First-principles data

Q: What does DFT (PBE) give for the Y-Pt-Al compound YPt$_{2}$Al$_{3}$ (P6/mmm)?
A: The volume per atom is 17.7 Å³ per atom.

Q: What does DFT (PBE) give for Ba$_{3}$(PO$_{4}$)$_{2}$ (R-3m)?
A: The volume per atom is 15.2 Å³ per atom.
Experimentally, it has a volume of 14.54 Å³/atom (diffraction).

Task: estimate the r2SCAN meta-GGA result for Y3Sn (Pm-3m).
Answer: volume per atom 28.8 Å³ per atom

Task: estimate the r2SCAN meta-GGA result for rock-salt SrN.
Answer: volume per atom 19.2 Å³ per atom

Task: estimate the r2SCAN+U result for the strontium chromium vanadium oxide Sr$_{2}$CrVO$_{6}$ (P6$_{3}$mc).
Answer: volume per atom 12.0 Å³ per atom

Task: estimate the r2SCAN meta-GGA result for the gadolinium palladium oxide Gd$_{4}$PdO$_{7}$ (C2/m).
Answer: volume per atom 13.8 Å³ per atom

Task: estimate the r2SCAN+rVV10 result for the cesium yttrium magnesium telluride CsYMgTe$_{3}$ (Cmcm).
Answer: volume per atom 37.1 Å³ per atom

Q: What does r2SCAN+U+rVV10 give for the strontium lanthanum vanadium oxide SrLaV$_{2}$O$_{6}$ (I-4)?
A: The volume per atom is 11.6 Å³ per atom.

Q: What does r2SCAN meta-GGA give for the yttrium cobalt boride YCo$_{4}$B$_{4}$ (P4$_{2}$/nmc) (without spin polarization)?
A: The volume per atom is 9.5 Å³ per atom.

Task: estimate the r2SCAN meta-GGA result for RbCr5Te6Se2 (C2/m).
Answer: volume per atom 26.4 Å³ per atom

Q: What does r2SCAN meta-GGA give for KBS$_{2}$O$_{8}$ (P1)?
A: The volume per atom is 13.1 Å³ per atom.

Task: estimate the r2SCAN meta-GGA result for the potassium copper vanadium oxide KCuV$_{2}$O$_{6}$ (C2/c).
Answer: volume per atom 13.8 Å³ per atom

Task: estimate the r2SCAN+U result for FeVOF$_{6}$ (Ima2).
Answer: volume per atom 13.8 Å³ per atom

Q: What does r2SCAN meta-GGA give for the platinum oxide Pt$_{3}$O$_{4}$ (Pm-3n)?
A: The volume per atom is 12.5 Å³ per atom.

Task: estimate the DFT (PBE) result for the Ti-Ni-Pt compound Ti$_{2}$Ni$_{5}$Pt (Cmcm).
Answer: volume per atom 12.4 Å³ per atom

Task: estimate the r2SCAN meta-GGA result for the La-Ni-Al compound La$_{6}$NiAl$_{2}$ (Immm) (without spin polarization).
Answer: volume per atom 30.6 Å³ per atom

Task: estimate the r2SCANh result for CuCoO3 (R32).
Answer: volume per atom 8.8 Å³ per atom

Task: estimate the r2SCAN+U result for TiF3 (I41).
Answer: volume per atom 22.0 Å³ per atom
Experimentally, TiF3 (R-3c) has a volume of 14.53 Å³/atom (diffraction).

Task: estimate the r2SCAN meta-GGA result for the cesium thorium chloride Cs$_{2}$ThCl$_{6}$ (Fm-3m).
Answer: volume per atom 35.3 Å³ per atom
In the lab, Cs2ThCl6 (P-3m1) shows a volume of 33.68 Å³/atom (diffraction).

Task: estimate the DFT (PBE) result for PrB3 (P2/m) (no spin).
Answer: volume per atom 13.1 Å³ per atom

Q: What does DFT (PBE) give for NaSbS$_{2}$ (Pnma)?
A: The volume per atom is 25.8 Å³ per atom.
Experiment gives NaSbS2 (P-1) a volume of 23.95 Å³/atom (diffraction).

Task: estimate the r2SCAN+rVV10 result for the Mn-Zr-Sn compound Mn$_{2}$ZrSn (Fm-3m).
Answer: volume per atom 17.4 Å³ per atom

Task: estimate the r2SCAN+rVV10 result for LiLuS2 (I41/amd).
Answer: volume per atom 19.1 Å³ per atom

Task: estimate the DFT (PBE) result for the mercury titanium oxide Hg$_{3}$Ti$_{5}$O$_{12}$ (P2).
Answer: volume per atom 53.3 Å³ per atom

Task: estimate the r2SCAN+U result for the cobalt indium gallium oxide CoInGaO$_{4}$ (R3m).
Answer: volume per atom 11.7 Å³ per atom

Task: estimate the r2SCAN+U+rVV10 result for the cobalt chromium bromide CoCr$_{2}$Br$_{6}$ (Pnn2).
Answer: volume per atom 25.0 Å³ per atom

Q: What does r2SCAN meta-GGA give for U2OsC2 (I4/mmm)?
A: The volume per atom is 15.0 Å³ per atom.

Q: What does r2SCAN meta-GGA give for the rubidium europium bromide RbEuBr$_{3}$ (Pnma)?
A: The volume per atom is 38.2 Å³ per atom.

Q: What does r2SCAN meta-GGA give for the rhodium platinum arsenide RhPtAs (Pnma)?
A: The volume per atom is 15.5 Å³ per atom.

Task: estimate the r2SCAN+D4 result for MoSeS (R-3m).
Answer: volume per atom 19.5 Å³ per atom

Task: estimate the r2SCAN meta-GGA result for NaCuV2O6 (C2/c).
Answer: volume per atom 12.4 Å³ per atom

Task: estimate the r2SCAN meta-GGA result for HfVNiB6 (Pmma).
Answer: volume per atom 8.4 Å³ per atom